DFT results

DFT-PBE run on In2TlP3 in P3m1, (11-20) face, 6.3 Å thick film finished: ionisation energy = 5.06 eV
DFT (LDA) run on cotunnite (PbCl2), (010) face, 6.7 Å thick film finished: ionisation energy = 7.15 eV
DFT-PBE run on SnSi3 in R3m, (11-20) surface, 12.2 Å film, hydrogen-capped finished: ionisation energy = 4.54 eV
DFT-PBEsol run on TiO2(B) in C2/m, (001) surface, 18.8 Å film finished: ionisation energy = 6.96 eV [lab value: TiO2 (P42/mnm): ionisation energy = 7.36 eV (single crystal, (001) face, photoelectron spectroscopy)]
DFT-PBE run on PtPdS4, sheet finished: ionisation energy = 6.12 eV
PBE+D3(BJ) run on ordered In0.5Ga0.5Se in R3m, isolated sheet, 2-layer stack (remark: doubtful) finished: ionisation energy = 5.73 eV
DFT-PBE run on ordered Hf0.5Zr0.5Te0.25Se0.75S, isolated sheet finished: ionisation energy = 5.46 eV
DFT (LDA) run on r-BN, isolated sheet, 2-layer stack (remark: doubtful) finished: ionisation energy = 5.99 eV
DFT-PBE run on MgSiO3 in C2/m, (100) face, 12.6 Å thick film finished: ionisation energy = 7.70 eV
PBE+rVV10L run on GaAgSbCl in R3m, (11-20) face, 6.5 Å thick film finished: ionisation energy = 5.31 eV
revPBE run on CdMg2O3 in C2/m, (100) face, 6.6 Å thick film finished: ionisation energy = 4.41 eV
SCAN run on SrS, (110) film, about 8 Å thick, with Sn for the outermost Sr finished: ionisation energy = 5.40 eV
r2SCAN+rVV10 run on Ti2LaKO6 in I-42m, (100) face, 10.9 Å thick film finished: ionisation energy = 6.51 eV
rVV10 run on bulk Janus 3R-MoSSe, isolated sheet, 2-layer stack (remark: doubtful) finished: ionisation energy = 4.70 eV
HSE06@PBE run on 2H-Si0.5Ge0.5, (11-20) face, 7.9-Å-thick slab passivated with hydrogen finished: ionisation energy = 5.16 eV
PBEsol+D3(BJ) run on CdZnTe2 in R3m, (11-20) surface, 4.5 Å film finished: ionisation energy = 5.49 eV
revPBE run on PbS in P6_3mc, (11-20) face, 6.2 Å thick film finished: ionisation energy = 4.65 eV [lab value: PbS (Fm-3m): ionisation energy = 5 eV (photoemission threshold)]
DFT (LDA) run on Hg5S3Se2 in R3m, (11-20) surface, 8.5 Å film finished: ionisation energy = 5.56 eV
DFT-HSE06 run on Sn2SSe3 in Pm, sheet, 1 layer (remark: doubtful) finished: ionisation energy = 6.65 eV
PBEsol0 run on Rh2O3 in R-3c, (0001) face, 18.7 Å thick film finished: ionisation energy = 6.26 eV
HSE06@PBE run on BiSbS2I2 in Pmc2_1, isolated sheet, 2-layer stack finished: ionisation energy = 6.67 eV
DFT-r2SCAN run on WSeTe, isolated sheet (remark: doubtful) finished: ionisation energy = 5.50 eV
r2SCAN+D3(BJ) run on BiSbSeTe2 in Pm, isolated sheet, 2-layer stack (remark: doubtful) finished: ionisation energy = 4.90 eV
DFT-PBE run on Pb5S2Se2Te in R-3m, (11-20) surface, 4.3 Å film finished: ionisation energy = 4.71 eV
DFT (LDA) run on ZnSiO3 in C2/m, (100) face, 11.8 Å thick film finished: ionisation energy = 6.76 eV
DFT (LDA) run on Cu2O in Pn-3m, (111) face, 9.8 Å thick film finished: ionisation energy = 5.27 eV [lab value: ionisation energy = 5.54 eV (cuprite, simple cubic, (111) face, 300 K, photoemission with 6 eV laser light)]
DFT-PBEsol run on ferroelectric LiTaO3 in R3c, (11-20) surface, 5.1 Å film finished: ionisation energy = 6.35 eV
PBE+D4 run on Ag3CsS2 in C2/m, (100) face, 14.6 Å thick film finished: ionisation energy = 3.97 eV
DFT-PBE run on Al2InP2As in P3m1, (11-20) face, 6.0 Å thick film finished: ionisation energy = 5.46 eV
r2SCAN+D3(BJ) run on PbF4 in I4/mmm, isolated sheet, 3-layer stack finished: ionisation energy = 11.20 eV
HSEsol run on Ga6TeSe5, isolated sheet (remark: doubtful) finished: ionisation energy = 6.11 eV
DFT-PBE run on Ga5P3As2 in R3m, (11-20) surface, 7.9 Å film finished: ionisation energy = 5.20 eV